{"formula": "rhombohedral SrSnHf2O6", "sg": "#146", "xc": "MACE-MPA-0 (machine-learned potential)", "remark": "without LO-TO splitting", "top zone-centre optical mode [1/cm]": 618}
{"formula": "monoclinic silver sulfite (Ag2SO3)", "sg": "#14", "lab value": "volume = 14.69 Å³/atom (diffraction)", "xc": "PBEsol", "volume per atom [Å3/atom]": 14.3}